First-principles data

trigonal Ta3NbV2N6 (tantalum niobium vanadium nitride) (P321, #150), under biaxial strain of +0.8% in the (0001) plane | DFT (PBEsol) | ε⊥ (normal to the (0001) plane): -0.355 %
C15 V2Ta, under uniaxial strain of -1% in the [001] direction | DFT (PBEsol) | mean atomic volume: 14.6 Å3/atom; vs lab value: unstrained V2Ta (Fd-3m): volume = 15.29 Å³/atom (diffraction)
3C-SiC (F-43m, #216) | GFN1-xTB (tight binding) (remark: without LO-TO splitting) | ω_max(Γ): 687 cm^-1; vs lab value: highest zone-centre phonon = 797.5 cm⁻¹ (3C (zinc blende), 292 K, FTIR reflectance)
orthorhombic Mn3Fe9Co4 intermetallic (Pmmm, #47), under uniaxial strain of +0.75% in the [001] direction | DFT (PBE) | net magnetic moment μ: 2.05 Bohr magnetons per atom